Simulation summary

* In2SiTe5 (space group P-1): r2SCAN+rVV10 ΔH_f -0.24 eV atom⁻¹
* Mg3Co2Ru (space group P-3m1): r2SCAN ΔH_f 0.15 eV atom⁻¹
* Mg5Fe2O8 (space group P-3m1): r2SCAN mean atomic volume 10.3 Å³/atom
* bismuth telluride (space group C2/m), spin-unpolarized: r2SCAN+rVV10 calculated band gap E_g 0.81 eV [experiment: Bi2Te3 (rhombohedral tetradymite, R-3m): band gap = 0.15 eV (spectroscopy)]
* AgMg2NiFe2O4(BO3)2 (space group Pbam): r2SCAN+U calculated band gap E_g 0.86 eV
* MnFeGe2 (space group P6/mmm): r2SCAN ΔH_f -0.04 eV atom⁻¹
* TiW2O7 (space group Pnna): r2SCAN+U+rVV10 ΔH_f -2.43 eV atom⁻¹
* Ca3La2N4 (space group Cc): r2SCAN ΔH_f -1.17 eV atom⁻¹
* CoMnTa2Te4 (space group Pmn21), double counting: fixed, bands: r2scan, kelvin: 600: r2SCAN+DMFT at 600 K with a fixed double counting, paramagnetic calculated paramagnetic-phase band gap from dynamical mean-field theory 0.0 eV, DMFT persistent local moment 2.83 μB, DMFT instantaneous local magnetic moment 3.17 μB
* Ba2Pd (space group P-3m1): optB86b-vdW crystallographic density D_x 4.83 g/cm3, DOS at the Fermi level 0.408 per eV per atom
* YCuMgO3 (space group R3m): r2SCAN ΔH_f -2.67 eV atom⁻¹
* Cs3Hg2SnBi (space group P21/m), (001) surface: r2SCAN surface energy σ 0.12 J/m2
* YRhH6 (space group R-3m): r2SCAN calculated minimum direct band gap 2.40 eV
* Mn2AlC (space group R-3m): PBEsol bulk modulus 159 GPa
* LiMnSe2 (space group P-31m): r2SCAN bulk modulus 61 GPa
* sodium beryllate (space group Ibam): r2SCAN crystallographic density D_x 2.85 g/cm3, energy relative to competing phases -12 meV atom⁻¹, cohesive energy per atom 4.40 eV atom⁻¹
* CuAl3O5 (space group C2/m): r2SCAN ΔH_f -2.78 eV atom⁻¹
* HfCuAg2 (space group P4): r2SCAN crystallographic density D_x 10.87 g/cm3, energy relative to competing phases 147 meV atom⁻¹, cohesive energy per atom 3.95 eV atom⁻¹, DOS at the Fermi level 0.50 per eV per atom
* Sr2TiSiO6 (space group P-1): the learned potential PET-MAD, at its own relaxed structure and not DFT's volume V after geometry optimisation with a machine-learned force field 13.50 Å³/atom, MLIP formation energy (MLIP-relaxed structures) -3.279 eV atom⁻¹, energy relative to competing phases from a machine-learning potential at its own optimized geometries 101 meV atom⁻¹
* YScV2Ge2 (space group I4mm): r2SCAN mean atomic volume 19.2 Å³/atom
* (101) FePt2Cu surface (space group P4/mmm): r2SCAN surface energy σ 2.15 J/m2
* half-Heusler LuPtSb: r2SCAN+rVV10 mean atomic volume 22.5 Å³/atom
* Zr2Ta2Mn3 (space group I4/mmm): r2SCAN calculated band gap E_g 0.00 eV
* La2NiSnS6 (space group P-1): r2SCAN+rVV10 net magnetic moment μ 0.00 Bohr magnetons per atom
* SrNiO2 (space group Cmcm): r2SCAN+U bulk modulus 111 GPa
* silver antimony sulfide (space group R-3m): r2SCAN calculated band gap E_g 0.32 eV [experiment: AgSbS2 (phase not stated): band gap = 1.72 eV]
* (01-12) MnAlO2 surface (space group R-3m): r2SCAN ionization potential (IP) 3.17 eV
* Bi2Fe4O9 (space group Pbam): r2SCAN+U spin-spiral energy gain over the lowest collinear state 0.0 meV per magnetic atom, deviation from collinearity of the nearest mutually rotated spins in the spin spiral 0.00 degrees, spin-spiral twist rate q 0 ° per nm
* AcRhO3 (space group Pm-3m): r2SCAN net magnetic moment μ 0.00 Bohr magnetons per atom
* Y2TiN2 (space group I4/mmm): r2SCAN (remark: the magnetic order is undecided) net magnetic moment μ 0.04 Bohr magnetons per atom
* Ta3C2 (space group R-3m): r2SCAN mean atomic volume 12.7 Å³/atom
* BeB2C (space group C2): r2SCAN ΔH_f 0.11 eV atom⁻¹